ω-Ti was studied in GGA-PBE, where its DOS within ~0.2 eV of EF equals 0.941 states/eV per atom and its Fermi-surface average of vF equals 2.356 10⁵ m/s. Within RPBE, Al1 Lu1 Se3 (C2/m) is found to have a mh* (harmonic average over directions) of 0.372 m_e. Experiment gives TlI (Cmcm) a band gap of 2.8 eV. CsCl-type TlI was studied in rSCAN, where its computed minimum vertical band gap equals 2.434 eV. Within DFT-LDA, Cd1 Cl2 (R3̄m) (strained +4.5% in shear between [0001] and [11̄00]) (remark: without LO-TO splitting) is found to have a top zone-centre optical mode of 237 cm^-1. Mg1 O3 Zn2 (Cm) (Cm-ordered, unlike-pair fraction 44%) was studied in GGA-PBE, where its ρ equals 4.564 g/cm³, its mean NN distance equals 1.992 angstrom, its lattice constant a equals 10.81 angstrom, its length of lattice vector b equals 3.275 angstrom, its c equals 9.216 angstrom and its conventional unit-cell parameter β equals 115.1 degrees. As3 Bi7 (Cm) ((010)-plane biaxial strain: -2%) was studied in DFT-LDA, where its computed E_gap equals 0.00 eV. Within GGA-PBE, BaSrZrNbO6 (P4mm) (+1.2% biaxial strain in the (100) plane) is found to have a c of 8.412 angstrom, a ρ of 5.762 g/cm³, a mean NN distance of 2.234 angstrom, a shortest bond length from Sr to its first coordination sphere of 2.889 angstrom, a maximum first-shell bond length around strontium of 2.942 angstrom and a lattice strain Δd/d0 of the (100) planes of -0.656 %. Measurements on Te (P3121) find a volume of 33.99 Å³/atom (diffraction). Within PBEsol+D3, t-Te is found to have an atomic volume of 31.6 Å³ per atom.